Computed values

With PBEsol, we obtain for La2MnZnAs2S2 (space group P-4m2) (+1% biaxial strain in the (100) plane, other dimensions held) a maximum spin magnetic moment on a single atom of 3.680 Bohr magnetons, a strain energy per atom of 1.241 meV per atom and a mean in-plane stress (negative in compression) of 1.106 GPa.
With PBEsol, we obtain for NiTa2F12 (space group P-1) a maximum spin magnetic moment on a single atom of 1.763 Bohr magnetons.
Calculations on La2MnAlSe6 (space group Fm-3m) with HSE06 yield a maximum spin magnetic moment on a single atom of 4.097 Bohr magnetons.
Calculations on CrAlF6 (space group Fm-3m) (on the lattice of MoAlF6) with SCAN yield a maximum spin magnetic moment on a single atom of 2.846 Bohr magnetons.
Calculations on Gd2Si2O7 (space group C2/m) with MS1 yield a maximum spin magnetic moment on a single atom of 6.821 Bohr magnetons.
Calculations on TaFeTe2 (space group P3m1) (spins up-up-down) with rVV10 yield a maximum spin magnetic moment on a single atom of 0.948 Bohr magnetons and a total energy with respect to the ferromagnetically initialised state of -13.12 meV per Fe atom.
Calculations on Li2MnCl4 (space group I-42m) with WC yield a maximum spin magnetic moment on a single atom of 4.255 Bohr magnetons.
As measured, MnGeO3 (C2/c) has an ordered moment of 4.29 μB (for Mn, 4 K, neutron powder diffraction). With PBEsol+U, we obtain for MnGeO3 (space group C2/c) (spins ferromagnetic) a maximum spin magnetic moment on a single atom of 4.692 Bohr magnetons.
With r2SCAN, we obtain for Ti4TaCrC4 (space group P3m1) (remark: doubtful) a maximum spin magnetic moment on a single atom of 2.546 Bohr magnetons.
Calculations on Mg2Ru3O8 (space group C2/m) with HSE06 yield a maximum spin magnetic moment on a single atom of 1.361 Bohr magnetons.
Calculations on BaCr3O4 (space group Cmmm) with HSE06 (remark: not the ground state) yield a maximum spin magnetic moment on a single atom of 3.573 Bohr magnetons.
Measurements on MnCO3 (calcite, R-3c) find an ordered moment of 5 μB (for Mn). With LDA, we obtain for MnCO3 (space group P2/c) (spins up-up-down) a maximum spin magnetic moment on a single atom of 4.084 Bohr magnetons and a ΔE vs. the calculation with initially parallel spins of -26.05 meV per Mn atom.
With PBEsol+SOC, we obtain for BaFeSbO6 (space group P312) a maximum spin magnetic moment on a single atom of 2.272 Bohr magnetons and a magnitude of the largest atomic orbital magnetic moment of 0.002 Bohr magnetons.
Calculations on RbCrI3 (space group C2/m) (spins alternating (001) planes) with r2SCAN yield a maximum spin magnetic moment on a single atom of 3.722 Bohr magnetons.
Calculations on Mg4NiO5 (space group C2/m) (spins parallel) with HSE06 yield a maximum spin magnetic moment on a single atom of 1.696 Bohr magnetons.
Calculations on a 2D slab of CoCrS2Br2 (+2% uniaxial strain along a shortest lattice vector) with HSE06 yield a maximum spin magnetic moment on a single atom of 2.815 Bohr magnetons.
Calculations on MnPd5Bi (space group P4/mmm) (spins parallel) with PBEsol yield a maximum spin magnetic moment on a single atom of 3.867 Bohr magnetons, an electronic density of states near the Fermi level (within about 0.4 eV) of 0.480 states/eV per atom and a spin polarisation of the electronic states near the Fermi level of 22.97 %.
With PBEsol+SOC, we obtain for SrRuFeO6 (space group P-31c) (remark: doubtful: the cells may be in different spin or electronic states, so their differences needn't come from the stated change) a maximum spin magnetic moment on a single atom of 0.001 Bohr magnetons.
With r2SCAN+D3(BJ), we obtain for CuCoCl3 (space group Cmc2_1) a maximum spin magnetic moment on a single atom of 2.523 Bohr magnetons.
With LDA, we obtain for CrSCl (space group Pmmn) (+1% biaxial strain in the (001) plane) a maximum spin magnetic moment on a single atom of 2.723 Bohr magnetons, a magnetocrystalline anisotropy energy (positive for an easy axis) of -0.007 meV per atom, a K_u of -0.058 MJ/m³ and a m_L (most magnetic element) of -0.031 Bohr magnetons.
With r2SCAN, we obtain for Cr2Ga2SeS5 (space group Cm) (spins alternating (001) planes) a maximum spin magnetic moment on a single atom of 2.816 Bohr magnetons.
With HSE06+D3(BJ), we obtain for V2Ti2S5Se3 (space group Pm) a maximum spin magnetic moment on a single atom of 1.543 Bohr magnetons.
Experiment gives unstrained KMnCl3 (orthorhombic, Pnma) an ordered moment of 3.78 μB (for Mn, 1.4 K). Calculations on KMnCl3 (space group Pm-3m) (-3% biaxial strain in the (111) plane, other dimensions held) with r2SCAN+rVV10 yield a maximum spin magnetic moment on a single atom of 4.397 Bohr magnetons, a strain energy per atom of 13.46 meV per atom and a mean in-plane stress (negative in compression) of -3.148 GPa.
With vdW-DF2, we obtain for Sr2FeNbO6 (space group I4/m) (remark: not the ground state) a maximum spin magnetic moment on a single atom of 4.031 Bohr magnetons.